DFT results

r²SCAN predicts that NiB4 in R-3m, No. 166 has an average volume per atom of 7.3 A^3/atom. GGA-PBEsol predicts that Co3TiLu2 in P2/m, No. 10 has an average volume per atom of 15.2 A^3/atom. r²SCAN predicts that Al in P6/mmm, No. 191 (remark: without LO-TO splitting) has a highest optical phonon frequency at Γ of 339 cm⁻¹. r²SCAN predicts that Rb2ZnGeS4 in I-42m has an enthalpy of formation of -1.05 eV per atom. HSEsol predicts that Au2RaI6 in I4/mmm, No. 139 (remark: doubtful: the cell's symmetry or starting geometry may have kept it from a lower structure) has a density of states N(E) averaged over approximately EF ± 0.2 eV of 0.329 states/eV per atom. r²SCAN predicts that Ga3Cu2 in P-3m1, No. 164 has a density of states N(E) averaged over approximately EF ± 0.2 eV of 0.357 states/eV per atom. GGA-PBEsol gives In4Sb3P in Cm, No. 8 a vL (polycrystal) of 3.688 km/s, an isotropic aggregate VS of 1.973 km/s and a θD^el of 206.3 K. mTASK gives SnGeSi4 in Imm2, No. 44 (under 0.5 GPa) a theoretical energy gap of 0.94 eV. HSE gives HgMg3S4 in Cmmm, No. 65 (strained +3.6% in shear between [100] and [010]) a mean NN distance of 2.614 Å, a shortest Mg nearest-neighbour distance of 2.583 Å and a maximum distance from Mg to its first-shell neighbors of 2.667 Å. HSE predicts that GaBiO3 in Cm, No. 8 (biaxial ε∥ = +2%, (001) plane) has a maximum distance from Ga to its first-shell neighbors of 2.028 Å and a lattice strain perpendicular to the (001) planes of -1.675 %. WC predicts that Cu2HgPbS2Te2 in Fmm2 has a density of states N(E) averaged over approximately EF ± 0.2 eV of 0.401 states/eV per atom. GGA-PBEsol predicts that In4N3As in Pm, No. 6 has an average volume per atom of 18.1 A^3/atom. HSE predicts that AuPt2La in P4/mmm, No. 123 has a theoretical energy gap of 0.00 eV. HSE predicts that LiZrAsO5 in C2/c has an enthalpy of formation of -2.38 eV per atom. GGA-PBEsol gives AgLiYBa in I4/mmm, No. 139 a vL (polycrystal) of 3.131 km/s, an isotropic aggregate VS of 1.717 km/s and a θD^el of 187.4 K. r²SCAN predicts that Ti4GeSi7 in P4mm, No. 99 has an enthalpy of formation of -0.29 eV per atom. HSE gives AlGa2InPN3 in Pmm2, No. 25 a theoretical energy gap of 0.27 eV. GLLB-SC gives TlScGeF6 in P312, No. 149 a hole conductivity effective mass (directional harmonic mean) of 1.856 m0. HSE predicts that AuNi2Pt3 in P4/mmm, No. 123 (under 7.5 GPa) has a total magnetic moment per atom of 0.52 μB per atom. M06-SX predicts that SnCa2O4 in I4/mmm, No. 139 has a theoretical energy gap of 5.05 eV. Experimentally, SnCa2O4 (Pbam) has a band gap of 5.05 eV. r²SCAN predicts that chalcopyrite InAgTe2 (+0.75% uniaxial strain parallel to [110]) has an average volume per atom of 34.2 A^3/atom. In experiments on unstrained InAgTe2 (I-42d), the volume is 33.02 Å³/atom (diffraction). optPBE-vdW gives Bi2STeBr2 in P3m1, No. 156 an average electron effective mass of 0.66 m0. PET-OMat-S (machine-learned potential) gives GaMg2AgTe4 in I-42m, No. 121 an average volume per atom of 33.1 A^3/atom. GAM gives Be4CsP3 in P4/mmm, No. 123 an elastic stiffness constant C13 of 22.65 GPa, an elastic stiffness constant C33 of 92.11 GPa, an elastic stiffness constant C44 of 32.65 GPa, a Poisson's ratio (Voigt–Reuss–Hill average) of 0.203, a vL (polycrystal) of 5.758 km/s and an isotropic aggregate VS of 3.515 km/s.